Simulation summary

HfOsSi (P-62m), uniaxially strained by +2.4% along [11-20] / PET-OMAD-S (machine-learned potential) / energy relative to the unstrained cell 7.229 meV/atom / uniaxial stress, positive in tension 6.341 GPa
rock salt sodium bromide (Fm-3m) / PET-OMat-S (machine-learned potential) / volume 27 Å³ per atom; vs expt.: volume 26.64 Å³/atom (diffraction)
lithium chromium oxide (LiCrO2) (C2/m) / mBJ (remark: doubtful) / electron effective mass 2.08 electron masses
AlGa2P3 (I-4m2), (001)-plane biaxial strain: -1.6% / GFN1-xTB (tight binding) / energy relative to the unstrained cell 3.854 meV/atom / mean in-plane stress, positive in tension -1.788 GPa